DFT results

Formula, Symmetry, Method, Volume [Å³/atom], observed
Ca3LaBi3, "R3c, no. 161", r²SCAN+rVV10, 32.5, -
chromium(III) chloride, "R-3c, no. 167", r²SCAN+rVV10, 20.1, CrCl3 (P3212): volume 22.60 Å³/atom (diffraction)
Sr2BN2Cl, "R-3m, no. 166", r²SCAN+rVV10, 20.4, Sr2BN2Cl (Pnma): volume 19.73 Å³/atom (diffraction)
CsNbTe3, "P6_3mc, no. 186", r2SCAN, 37.6, -
LiCoP3O9, "P2_12_12_1, no. 19", r²SCAN+U, 11.0, -
Mn2NbVO6, R3, r2SCAN, 11.2, -
RbCuCd(CN)4, I-4m2, r2SCAN, 22.7, -
LiCaN, "P6_3/mmc, no. 194", r2SCAN, 12.2, -
Ac2MnPdO6, "P2_1/c, no. 14", r²SCAN+U, 13.1, -
TiP2O6, "R-3, no. 148", r2SCAN, 13.2, -
SrMnCu2As2, "P4/nmm, no. 129", r2SCAN, 19.2, -
KNiFeF6, "Imma, no. 74", r²SCAN+U, 15.1, -
Ca2LaF7, I4/mmm, HSE06, 13.1, -
potassium tetrafluorobromate, "I4/mcm, no. 140", PBE0, 18.3, volume 17.61 Å³/atom (diffraction)
A15 V3Ir, "Pm-3n, no. 223", PBE, 13.7, volume 13.70 Å³/atom (diffraction)
VRuPt, "I4_1/amd, no. 141", r2SCAN, 14.0, -
Ti2PtAu, I4/mmm, r2SCAN, 16.0, -
ThNbN3, "Pnma, no. 62", PBE, 13.2, -
2H-BaCoO3, P63/mmc, r2SCAN, 13.0, BaCoO3 (P-6m2): volume 13.11 Å³/atom (diffraction)
LiHgO, "R-3m, no. 166", r2SCAN, 14.9, -
FeHfO3, "Cmcm, no. 63", r2SCAN, 10.3, -
AgBiHf2O6, Pmn21, r2SCAN, 13.1, -
Gd7O3N5, R3m, PBE, 16.2, -
Hf4Ta2O13, "C2, no. 5", HSE06, 10.6, -